Calculated properties

When AgCuPdSb in F$\bar{4}$3m is calculated with DFT-r2SCAN, the wavenumber of the lowest-lying optical phonon at the Brillouin zone centre (negative if imaginary) is 95.16 cm-1. We ran PET-OMat-S (machine-learned potential) on Pd$_4$BC in I422 and found that its wavenumber of the lowest-lying optical phonon at the Brillouin zone centre (negative if imaginary) is -191.5 cm-1. When MgCdTe$_2$ in P3m1 is calculated with PET-OMat-S (machine-learned potential), the wavenumber of the lowest-lying optical phonon at the Brillouin zone centre (negative if imaginary) is 33.97 cm-1. When LaYAl$_2$O$_6$ in P$\bar{3}$m1 is calculated with MACE-MPA-0 (machine-learned potential), the wavenumber of the lowest-lying optical phonon at the Brillouin zone centre (negative if imaginary) is 98.59 cm-1. We ran GFN1-xTB (tight binding) on Ge$_3$Si$_5$ in Cm (-1.5% uniaxial strain parallel to [100]) and found that its wavenumber of the lowest-lying optical phonon at the Brillouin zone centre (negative if imaginary) is 66.60 cm-1. We ran GFN1-xTB (tight binding) on a sheet of WMoS$_4$ and found that its wavenumber of the lowest-lying optical phonon at the Brillouin zone centre (negative if imaginary) is 116.2 cm-1. When MoAg in P4/mmm is calculated with AM05, the wavenumber of the lowest-lying optical phonon at the Brillouin zone centre (negative if imaginary) is 135.6 cm-1. We ran PET-OMat-S (machine-learned potential) on Nb3WCo12 in P4/mmm and found that its wavenumber of the lowest-lying optical phonon at the Brillouin zone centre (negative if imaginary) is 128.8 cm-1. When Ta$_6$AuAg in Pm$\bar{3}$ is calculated with EAM (force field), the wavenumber of the lowest-lying optical phonon at the Brillouin zone centre (negative if imaginary) is 68.80 cm-1. We ran DFT-PBEsol on Sr$_2$Zn$_3$As$_2$O$_2$ in I4/mmm and found that its wavenumber of the lowest-lying optical phonon at the Brillouin zone centre (negative if imaginary) is 55.04 cm-1. When YCd4SbO4 in P4/mmm (at 7.5 GPa) is calculated with PET-OMAD-S (machine-learned potential), the wavenumber of the lowest-lying optical phonon at the Brillouin zone centre (negative if imaginary) is 34.77 cm-1. Experimentally, unstrained GeO2 (P42/mnm) has an electronic permittivity of 4.4 (along c). Experimentally, unstrained GeO2 (amorphous) has a refractive index of 1.6 (glass). When α-cristobalite germanium dioxide (-0.5% uniaxial strain parallel to [110]) is calculated with DFT-PBEsol, the wavenumber of the lowest-lying optical phonon at the Brillouin zone centre (negative if imaginary) is 69.58 cm-1, the mean clamped-ion dielectric constant is 2.966 and the long-wavelength index of refraction (isotropic average) is 1.722.